{"compound": "zinc metasilicate (ZnSiO3)", "space_group": "C2/m, #12", "system": "(100)-oriented surface, thickness t = 5.9 Å", "method": "LDA", "VBM depth below vacuum [eV]": 7.39}
{"compound": "Pb6S5Se(10-10) surface", "space_group": "P-3m1, #164", "system": "thickness t = 7.3 Å", "method": "PBEsol", "VBM depth below vacuum [eV]": 5.11}
{"compound": "AuGa2", "system": "(111)-oriented film, film thickness ~14 Å", "method": "r2SCAN+rVV10", "work function [eV]": 4.40}
{"compound": "Al2PAs", "space_group": "P3m1, #156", "method": "PET-MAD-S 1.6 (machine-learned potential)", "mean atomic volume [Å^3/atom]": 21.7}
{"compound": "Ta2O5", "space_group": "Cmmm", "system": "(010) surface, 12.9 Å film", "measured": "bulk Ta2O5 (Amm2): band gap 4.0 eV (powder, diffuse reflectance)", "method": "PBE0@PBE", "calculated minimum direct energy gap [eV]": 4.501}
{"compound": "W3Mo(0001) surface", "space_group": "R-3m, #166", "system": "thickness t = 4.6 Å", "method": "PBEsol", "remark": "doubtful", "density of states N(E) averaged over approximately E_F ± 0.2 eV [states/eV per atom]": 0.657}
{"compound": "MoSi2-type FeAl2", "space_group": "I4/mmm, #139", "system": "neutral hydrogen interstitial defect (H_i), supercell size: 27 atoms", "method": "PBE", "net μ_spin per cell [Bohr magnetons]": 1, "maximum spin magnetic moment on a single atom [Bohr magnetons]": 0.169}
{"compound": "W4SeS7", "system": "neutral sulfur vacancy (V_S) (site 3 of 3) in a sheet, 36-atom supercell, referenced to the pure elements", "method": "PBEsol", "energy of formation [eV]": 3.18}